1. VMo3S7Se (P3m1): DFT (r2SCAN) density of states within about 0.4 eV of the Fermi energy 0.102 states/eV per atom, spin polarisation of the electronic states near the Fermi level -46.42 %, maximum local spin moment 0.950 Bohr magnetons
2. C6H15N3O7 (P2_1, No. 4), P = 2 GPa: HISS calculated band-gap energy 6.2 eV
3. AlAg3La2 (Fmmm, No. 69), applied [001]–[010] shear of +2.25%: vdW-DF-cx density of states within about 0.4 eV of the Fermi energy 0.823 states/eV per atom
4. CO2 (Pnma): rev-vdW-DF2 volume 14 Å3/atom; vs experiment: CO2 (Pa-3): volume = 14.82 Å³/atom (150 K, diffraction)
5. SnGeSi6 (C2), C2 order: rev-vdW-DF2 (remark: doubtful: it includes the strain energy of another functional's geometry) formation enthalpy 0.1 eV per atom
6. Cs3RbK2P2 (P3m1): DFT (r2SCAN) calculated minimum direct band gap 0.623 eV
7. CrGe2F6 (P-1): LDA+U total magnetic moment per atom 0.4 μB/atom
8. Zn5S3Se2 (Cm): DFT-PBEsol me* 0.13 m_e
9. Pb4Zn3Te7 (R3m): DFT-PBEsol density of states within about 0.4 eV of the Fermi energy 0.204 states/eV per atom
10. Zr3HfS6Se2 (P3m1, No. 156): TM 50th-percentile optical transition energy 3.456 eV
11. Cu4BaSe3 (Cmcm, No. 63): SevenNet-0 (machine-learned potential) (remark: without LO-TO splitting) ω_max(Γ) 192 1/cm
12. CS14 (R-3m, No. 166), +3% biaxial strain parallel to (0001), zero out-of-plane strain: r2SCAN+D3(BJ) hole effective mass mh* harmonically averaged over directions 2.575 m_e, energy relative to the unstrained structure 3.203 meV per atom, avg. in-plane stress (+ = tension) 0.597 GPa